DFT results

Experiment gives La4Ti3O12 (R-3) an optical gap of 3.9 eV (at an unstated temperature, from a diffuse-reflectance Tauc plot, on a powder). We ran vdW-DF-cx on the Bi_Ti defect (site 2 of 2) in La4Ti3O12 (No. 148) (1 in 6) and found that its computed max. energy gap near EF is 1.341 eV and its computed energy gap between occupied and unoccupied states is 0.183 eV.

We ran PBEsol on the (100) surface of Sc4TiO4Se4 (No. 12) (13.1 Å film) and found that its electron work function is 3.91 eV.

When the (101) surface of AuCuIn4 (P4/mmm) (11.1 Å film) is calculated with HSE06, the computed band gap is 0.00 eV.

When MnSn2O2Cl2 (No. 12) is calculated with r²SCAN+rVV10 (remark: not the ground state), the formation energy per atom is -1.55 eV per atom.

We ran PET-OMat-S (machine-learned potential) on the (100) surface of ordered Sn0.25Ge0.75 (No. 10) (6.8 Å film, hydrogen-capped) (remark: doubtful: a label or description may not fit the structure that was computed) and found that its E_surf with the bulk solid and H2 molecules as reference states is 0.231 J/m2.

We ran PBEsol+DMFT on A15 Nb3Pb and found that its largest screened d-shell local moment in the paramagnetic phase is 0.171 μB, its maximum instantaneous local moment of a d shell is 1.749 μB and its effective mass enhancement is 1.137.

We ran PBEsol on the (100) surface of Ag2Zn2Sn (No. 127) (7.8 Å film) and found that its electron work function is 4.37 eV.

We ran optPBE-vdW on a neutral Cu vacancy (site 1 of 4) in Cu6InSi (Pmm2) (32-atom cell) and found that its electronic density of states near the Fermi level (within about 0.4 eV) is 0.306 states/eV per atom.

When the P_N defect (site 3 of 3) in cation-ordered wurtzite Zn3WN4 (6.25% P) is calculated with HSE06, the unit cell dimension a is 6.616 Å, the lattice constant b is 5.728 Å, the c is 5.379 Å, the mean dopant–neighbour distance over the 4 closest atoms is 2.286 Å and the volume change per atom is 3.644 %.

We ran v2-sregTM on the (10-10) surface of CaLa2Te3 (P-3m1) (11.7 Å film) and found that its electron work function is 3.31 eV.

We ran SevenNet-l3i5 (machine-learned potential) on Y2RuCo (No. 225) and found that its formation energy per atom is -0.22 eV per atom.

When a 2D sheet of ZrSnPtS6 (No. 8) (1 layer) is calculated with HSE06, the ionization potential is 7.02 eV.